Calculated properties

According to LDA, AuTlBr$_{4}$ [C2/m] has a calculated min. direct gap of 0.750 eV.
At the r²SCAN level, Ca$_{5}$MgTe$_{5}$S [Cm] shows a ΔE$_{f}$ of -1.81 eV per atom.
According to vdW-DF2, 4Hb-TaSe$_{2}$ [P6$_{3}$/mmc] (-2.4% uniaxial strain along [11-20]) has a density of states N(E) averaged over approximately E$_{F}$ ± 0.4 eV of 0.570 states/eV per atom.
According to PBEsol, Ga7N5P2 [I-4m2] (+1% uniaxial strain along [001]) has an average volume per atom of 13.6 A^3/atom.
According to r²SCAN, Hf$_{2}$Ta$_{5}$ [I4/mmm] has a density of 15.53 g/cc, a mean distance to the closest neighbouring atom of 2.876 Å, an a-axis lattice constant of 3.338 Å, a lattice constant c of 24.21 Å and a ⟨d⟩ from the Hf site to its 14 NNs of 3.224 Å.
According to HSE06+D3(BJ), W$_{3}$TaS$_{6}$Te$_{2}$ [Imm2] has an average volume per atom of 18.7 A^3/atom.
According to GAM, GaAl$_{3}$P$_{4}$ [Pmm2] has a static relative permittivity of 10.2.
At the PET-OMAD-S (machine-learned potential) level, InGaS3 [P61] (+2% biaxial strain in the (0001) plane, other dimensions held) shows a strain energy E$_{s}$ of 3.426 meV/atom and an average in-plane normal stress (+ tensile, − compressive) of 1.087 GPa.
According to PET-OMat-S (machine-learned potential), Li$_{2}$PbSnS$_{2}$Se$_{2}$ [P$\bar{4}$2$_{1}$m] has a VRH shear modulus G of 12.11 GPa, a VRH-averaged elastic modulus E of 31.68 GPa, a maximum zone-centre vibrational frequency of the computational cell of 354.6 1/cm, an energy relative to the ordered C2 structure of -8.797 meV/atom, a ν (Hill average) of 0.308 and a v$_{L}$ (polycrystal) of 3.125 km/s.
At the LAK level, Pt$_{7}$Pd [Fm$\bar{3}$m] (+2.25% biaxial strain in the (001) plane) shows a calculated E$_{gap}$ of 0.00 eV.
According to HSE06, rock-salt YTe [Fm-3m] has an average volume per atom of 28.8 A^3/atom. As measured, it has a volume of 28.57 Å³/atom (diffraction).
At the r²SCAN level, Hf$_{4}$AuGeC$_{2}$ [P$\bar{6}$m2] shows a density of states N(E) averaged over approximately E$_{F}$ ± 0.2 eV of 0.422 states/eV per atom.